Simulation summary

compound	space group	case	functional	result	measured
Rb₃Al₂GaBi₃H₃	#146	-	HSE06	mean electron effective mass 0.06 electron masses	-
cobalt aluminum silicide (CoAlSi)	#11	-	PBEsol	lowest optical phonon at the zone centre (negative if imaginary) 181.3 cm⁻¹	-
Pb₆S₅Te	#12	-	PET-OMAD-S (machine-learned potential)	bulk modulus 50 GPa	-
TiAl3-type VPt₃	-	uniaxially strained by -0.75% along [110]	MEAM (force field)	volume 14.5 Å³ per atom	unstrained VPt3 (I4/mmm): volume = 14.36 Å³/atom (diffraction)
intermetallic Mg₄Au₄GaHg₃	#215	-	PBEsol	volume 21.5 Å³ per atom	-
ZnIn₄P₄S	#160	-	PBEsol	bulk modulus 67 GPa	-
Heusler ScPd₂In	-	using the TiPd₂In cell parameters	r2SCAN	density of states within about 0.2 eV of the Fermi level 0.451 states/eV per atom; mean Fermi velocity 6.907 10⁵ m/s; Drude plasma energy (mean over directions) 6.028 eV; resistivity times mean free path, ρλ (mean over directions) 9.675 10⁻¹⁶ Ω m²	-
LuSeH	#187	-	HSE06	calculated band gap 2.20 eV	-